Calculated properties

Crystal; Symmetry; Case; Functional; Result; experimental value
fluorite CeO2; -; uniaxial strain ε = +0.75% along [001]; revTPSS; calculated direct gap Eg,dir 2.064 eV; unstrained CeO2 (fluorite, Fm-3m): smallest direct gap 3.37 eV (powder, diffuse reflectance)
ordered Rb1.25K0.75S; Pm; -; HSE; calculated direct gap Eg,dir 3.094 eV; -
Al2In2PAs3; P3m1; +2.4% (10-10) biaxial strain; DD-RSH-CAM; calculated direct gap Eg,dir 1.152 eV; -
chalcopyrite ZnGeAs2; -; uniaxial strain ε = -3% along [100]; GW (G₀W₀@HSE06); calculated direct gap Eg,dir 1.257 eV; unstrained ZnGeAs2 (chalcopyrite, I-42d): band gap 1.15 eV (at Γ)
Al2GaSb3; P3m1; at 4 GPa; GW (G₀W₀@PBE); calculated direct gap Eg,dir 1.303 eV; -
delafossite AgAlO2; R-3m; +1.6% biaxial strain in the (0001) plane, other dimensions held; r2SCAN0; calculated direct gap Eg,dir 5.265 eV; -
HfBa2S4; I4/mmm; -; HSE; calculated direct gap Eg,dir 1.415 eV; -
LiAgIn2S4; I-4; on the lattice of LiAgGa2S4; r2SCAN+D3(BJ)-ATM; calculated direct gap Eg,dir 2.100 eV; -
Lu2BiAsO8; C2; +2.4% biaxial strain in the (001) plane, other dimensions held; HSE; calculated direct gap Eg,dir 2.849 eV; -
ordered AlAs0.75Sb0.25; R3m; -; HSE; "calculated direct gap Eg,dir 1.518 eV; harmonic average of the effective mass of holes over crystal directions 0.274 mₑ"; -
LaSc3N4; P-43m; on the lattice of YSc3N4; MN15; calculated direct gap Eg,dir 4.620 eV; -
MoW3S2Se6; P3m1; -; rVV10; calculated direct gap Eg,dir 0.616 eV; -